K2Zn2HfSeS4 [C2/c] was studied in DFT-r2SCAN, where its shear modulus equals 17 GPa and its Young's modulus equals 43 GPa.
Within DFT-r2SCAN, lanthanum aluminum carbide (LaAl3C3) [Pnma, no. 62] is found to have a shear modulus of 120 GPa and a Young's modulus of 283 GPa.
niobium silicide (NbSi2) [Ccce, no. 68] was studied in DFT-PBEsol, where its shear modulus equals 141 GPa and its Young's modulus equals 339 GPa. In the lab, NbSi2 (P6222) shows a shear modulus of 153.2 GPa (single crystal, resonant ultrasound spectroscopy) and a Young's modulus of 362.8 GPa (single crystal, resonant ultrasound spectroscopy).
Nb31VGe15B [Cm] was studied in DFT-r2SCAN, where its shear modulus equals 101 GPa and its Young's modulus equals 258 GPa.
Within DFT-r2SCAN, Ho2GeO5 [P21/c] is found to have a shear modulus of 53 GPa and a Young's modulus of 139 GPa.
Within DFT-r2SCAN, BaCN2 [I4/mcm] is found to have a shear modulus of 30 GPa and a Young's modulus of 77 GPa.
nickel vanadium oxide (NiV2O6) [C2/m, no. 12] was studied in r2SCAN+U, where its shear modulus equals 26 GPa and its Young's modulus equals 63 GPa.
Within r2SCAN+rVV10, RbLa2PS2 [P-3m1, no. 164] is found to have a shear modulus of 29 GPa and a Young's modulus of 74 GPa.
TbNiIrAs2 [P4/nmm] was studied in DFT-r2SCAN, where its shear modulus equals 62 GPa and its Young's modulus equals 164 GPa.
Within DFT-r2SCAN, scandium titanium tungsten nitride (Sc2Ti6WN9) [P1, no. 1] is found to have a shear modulus of 180 GPa and a Young's modulus of 444 GPa.
Within r2SCAN+rVV10, Se2S6 [Fddd, no. 70] is found to have a shear modulus of 8 GPa and a Young's modulus of 19 GPa.
barium lanthanum oxide (BaLa2O4) [P21/m, no. 11] was studied in DFT-r2SCAN, where its shear modulus equals 22 GPa and its Young's modulus equals 59 GPa.
Ni2GeO4 [Fd-3m] was studied in r2SCAN+U+rVV10, where its shear modulus equals 92 GPa and its Young's modulus equals 240 GPa.
Within r2SCAN+rVV10, Hf19C16As4 [P-3m1, no. 164] is found to have a shear modulus of 154 GPa and a Young's modulus of 373 GPa.
calcium lead bismuth telluride (Ca3Pb3Bi6Te16) [R-3m, no. 166] was studied in r2SCAN+rVV10, where its shear modulus equals 13 GPa and its Young's modulus equals 36 GPa.
the Sr-Cu-In compound SrCu6In6 [Immm, no. 71] was studied in DFT-r2SCAN, where its shear modulus equals 49 GPa and its Young's modulus equals 122 GPa.
the Mn-Fe-Co compound MnFe6Co [R-3m, no. 166] was studied in DFT-r2SCAN, where its shear modulus equals 91 GPa and its Young's modulus equals 231 GPa.
the Cs-Pt-Cd-In compound CsPt4Cd2In5 [P4/nmm, no. 129] was studied in r2SCAN+rVV10, where its shear modulus equals 22 GPa and its Young's modulus equals 59 GPa.
strontium cobalt silicide (SrCoSi) [P4/nmm, no. 129] was studied in DFT-r2SCAN, where its shear modulus equals 31 GPa and its Young's modulus equals 74 GPa.
LiBeB5As [Cmce, no. 64] was studied in r2SCAN+rVV10, where its shear modulus equals 116 GPa and its Young's modulus equals 272 GPa.
Within DFT-r2SCAN, hafnium tantalum aluminum carbide (Hf2TaAlC2) [P63/mmc, no. 194] is found to have a shear modulus of 130 GPa and a Young's modulus of 315 GPa.
calcium ruthenium oxide (CaRuO4) [Pbcn, no. 60] was studied in r2SCAN+rVV10, where its shear modulus equals 34 GPa and its Young's modulus equals 91 GPa.
Si3AsH6 [P-3, no. 147] was studied in DFT-r2SCAN, where its shear modulus equals 1 GPa and its Young's modulus equals 4 GPa.
Cu3PSe3S [Cm, no. 8] was studied in DFT-r2SCAN, where its shear modulus equals 32 GPa and its Young's modulus equals 83 GPa.
Sr2Ti2Sb2OF2 [I4/mmm, no. 139] was studied in DFT-r2SCAN, where its shear modulus equals 44 GPa and its Young's modulus equals 110 GPa.
Within DFT-r2SCAN, lutetium tungsten oxide (Lu2WO6) [P42/mnm, no. 136] is found to have a shear modulus of 83 GPa and a Young's modulus of 216 GPa.
Cs6WO4TeF2 [F-43m, no. 216] was studied in r2SCAN+rVV10, where its shear modulus equals 11 GPa and its Young's modulus equals 28 GPa.
Within DFT-PBEsol, ScWMo2 [P4/nmm] is found to have a shear modulus of 82 GPa and a Young's modulus of 208 GPa.
Within DFT-r2SCAN, sodium copper oxide (NaCu4O5) [P-1, no. 2] is found to have a shear modulus of 28 GPa and a Young's modulus of 77 GPa.
Within DFT-r2SCAN, the K-Na compound K2Na13 [P42/mnm, no. 136] is found to have a shear modulus of 2 GPa and a Young's modulus of 5 GPa.
RuIr3Ga4 [Im-3m] was studied in DFT-r2SCAN, where its shear modulus equals 100 GPa and its Young's modulus equals 265 GPa.
Within DFT-r2SCAN, YAl3Se6 [P-31c] is found to have a shear modulus of 7 GPa and a Young's modulus of 19 GPa.